PBEsol predicts that TiMo6 (C2/m) has a minimum nearest-neighbour distance of 2.676 Å.
PBE gives InO7ScSi2 (No. 5) an a-axis lattice constant of 6.649 Å, a b-axis length of 8.673 Å and a c-axis lattice parameter of 4.751 Å.
PET-MAD-S 1.6 (machine-learned potential) predicts that Be2GaTi3 (No. 164) has a formation energy per atom of -0.2 eV/atom.
PBEsol predicts that the (010) surface of ZrTiSi2 (P21/m) (3.7 Å film) has a specific surface energy of 2.1 J/m².
PBEsol gives a neutral O interstitial in Mn2ZrTiO6 (R3) (40-atom cell) a total spin magnetic moment of the cell of 0.000 Bohr magnetons and a highest spin moment of any atom of 3.797 Bohr magnetons.
PET-OMat-S (machine-learned potential) gives FePtSi2 (No. 4) a lowest zone-center optical phonon frequency (negative if imaginary) of 64.20 cm⁻¹.
PBE+D3(BJ) gives TiSnSe4 (C2/m) an a-axis lattice constant of 13.33 Å, a b-axis length of 3.638 Å, a c-axis lattice parameter of 6.615 Å, a D_calc of 5.740 g/cm^3, a mean NN distance of 2.598 Å and a ∠(a, c) of the conventional cell of 119.5 degrees.
LDA gives a (100)-oriented slab of PdPtS2 (thickness ≈ 9 Å, indexed as {101} in the underlying tetragonal cell) an ionisation energy of 5.7 eV.
MACE-MPA-0 (machine-learned potential) predicts that Ru2Si3WZr3 (No. 38) has a formation energy per atom of -0.8 eV/atom.
Measurements on the (10-10) surface of GaN (P63mc) find an electron affinity of 4.06 eV ((10-10) face, scanning tunnelling spectroscopy in vacuum). vdW-DF-cx gives a (10-10)-oriented surface of GaN (t_film = 5.5 Å) a conduction band minimum below the vacuum level of 3.9 eV.
PBEsol gives a (1 0 0)-oriented surface of SSe2TeZn4 (No. 121) (t_film = 5.7 Å) a specific surface energy of 0.3 J/m².
rev-vdW-DF2 predicts that Bi_S (next to 3 Nb) in HfNbS4 (No. 164) (25% Bi substitution) has a N(E) within ~0.4 eV of E_F of 0.426 states/eV per atom.
PBEsol predicts that FeTi2S2Se2 (C2/m) has a cell volume per atom of 16 Å³ per atom.
LDA predicts that a neutral Ga vacancy (site 1 of 2) in GaAl2As3 (P3m1) (36-atom cell) (remark: doubtful) has a total spin magnetic moment of the cell of 0.368 Bohr magnetons and a highest spin moment of any atom of 0.194 Bohr magnetons.
PBE gives a (1 0 0)-oriented surface of Ag3BrCl2 (No. 71) (t_film = 4.0 Å) a conduction band minimum below the vacuum level of 3.9 eV.
PBE predicts that N_i^{×} in AuPt (No. 166) (32-atom simulation cell) has a N(E) within ~0.4 eV of E_F of 0.564 states/eV per atom.
LDA gives Br_Se in Li3PS3Se (No. 8) (1 of 8 replaced) a ΔE_sub of -0.2 eV.
GLLB-SC gives ordered Cd0.5Zn0.5S (No. 156) a calculated lowest direct band-gap energy E_dir of 2.729 eV.
PBE gives the (100) surface of NbTiO4 (Cmmm) (9.9 Å film) a N(E) within ~0.2 eV of E_F of 0.421 states/eV per atom.
PBE gives a (0 0 1)-oriented surface of Te4Ti3 (No. 12) (t_film = 18.6 Å) a N(E) within ~0.2 eV of E_F of 0.923 states/eV per atom.
r2SCAN predicts that Ga_Ge (site 3 of 4) in CGe4Si3 (No. 156) (1 of 16 replaced) has a N(E) within ~0.4 eV of E_F of 0.103 states/eV per atom.
MACE-MPA-0 (machine-learned potential) predicts that a (0 1 0)-oriented surface of Al5As3InP3 (No. 8) (t_film = 6.0 Å) has a specific surface energy of 0.7 J/m².
PET-OMat-S (machine-learned potential) predicts that Ga4Al2N3P3 (P3m1) has a bulk modulus B of 106 GPa.
LDA gives Ba substituting for Sr in SrAg2AlSb (I4mm) (1 in 5) a ΔE_sub of 0.1 eV.
r2SCAN predicts that V2AlB2 (Cmmm) has an a-axis lattice constant of 2.973 Å, a b-axis length of 11.13 Å, a c-axis lattice parameter of 3.095 Å, a D_calc of 4.878 g/cm^3, a mean NN distance of 2.064 Å and a mean nearest-neighbour (NN) distance of vanadium for a coordination number of 6 of 2.251 Å.
PBE predicts that CoGeRuZn (No. 216) has a Fermi-surface average of v_F of 5.418 10⁵ m/s.
HSE06@PBE predicts that a (0 1 0)-oriented surface of M'-O4TaY (t_film = 10.8 Å) has an ionisation energy of 8.8 eV.
LDA predicts that La4Sb3 (I-43d) has a N(E) within ~0.4 eV of E_F of 0.852 states/eV per atom.
LDA predicts that ZrNiGe2 (Pmn21) has a formation energy per atom of -0.5 eV/atom.
HSE06@PBE predicts that the (010) surface of AlGaAs2 (Cm) (17.9 Å film) has a calculated lowest direct band-gap energy E_dir of 2.090 eV.
PBE predicts that ordered ZnS0.5Se0.5 (No. 115) has an a-axis lattice constant of 3.948 Å and a c-axis lattice parameter of 5.582 Å.
PBEsol gives the (010) surface of WRuO4 (Cmmm) (10.3 Å film) a N(E) within ~0.2 eV of E_F of 0.447 states/eV per atom.